Calculations on orthorhombic YZn₂Si (space group Amm2) with DFT-PBEsol yield an enthalpy of formation of -0.43 eV atom⁻¹.
Calculations on Ga2Al2N3Sb (space group Cmm2) with mBEEF yield an enthalpy of formation of -0.30 eV atom⁻¹.
Calculations on hexagonal TiWRuC (space group P6̄m2) with SCAN yield an enthalpy of formation of -0.38 eV atom⁻¹.
Calculations on tetragonal K₅NaO₂Po (space group P4/mmm) with r2SCAN+D3(BJ)-ATM yield an enthalpy of formation of -1.16 eV atom⁻¹.
Calculations on tetragonal LaPt₂Al₂ (space group I4/mmm) with rev-vdW-DF2 (remark: doubtful: it includes the strain energy of another functional's geometry) yield an enthalpy of formation of -1.12 eV atom⁻¹.
Calculations on Nb2MoRh (space group Fm-3m) with DFT-HSE06 (remark: doubtful: it includes the strain energy of another functional's geometry) yield an enthalpy of formation of -0.28 eV atom⁻¹.
With DFT-PBEsol, we obtain for rhombohedral CsRbSrTe₂O₈ (space group R3m) an enthalpy of formation of -1.55 eV atom⁻¹.
With rVV10, we obtain for monoclinic HfIn₂N₂ (space group Pm) an enthalpy of formation of -0.39 eV atom⁻¹.
With DFT-r2SCAN, we obtain for triclinic Hg₃Mg₂Zn₂Se₇ (space group P1) an enthalpy of formation of -0.76 eV atom⁻¹.
With DFT-PBEsol, we obtain for tetragonal zirconium trialuminide (Al₃Zr) (space group P4/mmm) an enthalpy of formation of -0.17 eV atom⁻¹. Experiment gives Al3Zr (I4/mmm) a formation enthalpy of -196 kJ/mol (Knudsen effusion).
With DFT-PBEsol, we obtain for hexagonal LuAgSn (space group P6₃mc) an enthalpy of formation of -0.57 eV atom⁻¹.
With r2SCAN+SOC, we obtain for hexagonal HfTa₂V₃N₆ (space group P6̄m2) an enthalpy of formation of -1.26 eV atom⁻¹.
Calculations on tetragonal TaTiPd₂ (space group P4mm) with RPA@r2SCAN yield an enthalpy of formation of -0.48 eV atom⁻¹.
With DFT-HSE06, we obtain for Ga3AlPSb3 (space group Amm2) an enthalpy of formation of -0.26 eV atom⁻¹.
Calculations on orthorhombic BaSrCu₂Sb₂ (space group Imm2) with DFT-r2SCAN yield an enthalpy of formation of -0.83 eV atom⁻¹.
Calculations on orthorhombic Zn₃Cu (space group Pmmm) with DFT-HSE06 (remark: doubtful: it relaxed to a cell whose proportions differ from the given one's by over 8%) yield an enthalpy of formation of -0.04 eV atom⁻¹. Experimentally, Zn3Cu (phase not stated) has a formation enthalpy of -33.5 kJ/mol (298 K).
Calculations on tetragonal cesium monoxide (Cs₂O) (space group P4₂/mnm) with DFT-r2SCAN yield an enthalpy of formation of -1.05 eV atom⁻¹. In experiments on Cs2O (R-3m), the formation enthalpy is -345.9 kJ/mol (298 K, thermochemical tables).
With OFR2, we obtain for cubic Zr₈CN (space group Fm3̄m) an enthalpy of formation of -0.57 eV atom⁻¹.
Calculations on Nb₂CSb MAX phase with LAK yield an enthalpy of formation of -0.43 eV atom⁻¹.
Calculations on A15 V₃Pd with vdW-DF-C09 yield an enthalpy of formation of -0.14 eV atom⁻¹.
With DFT-PBEsol, we obtain for orthorhombic ScInZr₂C₄ (space group Cmmm) an enthalpy of formation of -0.07 eV atom⁻¹.
With r2SCAN+rVV10, we obtain for tetragonal BeCu₂SnTe₄ (space group I4̄2m) an enthalpy of formation of -0.22 eV atom⁻¹.
Calculations on trigonal SnReS₃Se (space group P3m1) with rVV10 yield an enthalpy of formation of -0.19 eV atom⁻¹.
Calculations on BeMg3SeTe3 (space group P3m1) with DFT (LDA) (remark: doubtful: it includes the strain energy of another functional's geometry) yield an enthalpy of formation of -0.75 eV atom⁻¹.
With DFT-r2SCAN, we obtain for PtNi2Si3 (space group P4/mmm) an enthalpy of formation of -0.19 eV atom⁻¹.
Calculations on tetragonal Mg₃Sc₄Ta (space group P4/mmm) with DFT-PBEsol yield an enthalpy of formation of 0.03 eV atom⁻¹.
With BEEF-vdW, we obtain for tetragonal TiCoSi (space group P4/nmm) an enthalpy of formation of -0.71 eV atom⁻¹.
Calculations on Ta2GaC (space group R3m) with LAK yield an enthalpy of formation of -0.56 eV atom⁻¹.
With SevenNet-0 (machine-learned potential), we obtain for cubic Rh₃Sn (space group Pm3̄m) an enthalpy of formation of -0.31 eV atom⁻¹.
With r2SCAN+rVV10, we obtain for Sn2TiO4 (space group P-3m1) an enthalpy of formation of -1.88 eV atom⁻¹.
With DFT-PBEsol, we obtain for ZrPt2O6 (space group P-31m) an enthalpy of formation of -1.52 eV atom⁻¹.
With mBEEF, we obtain for tetragonal BeZnS₂ (space group P4̄m2) an enthalpy of formation of -1.01 eV atom⁻¹.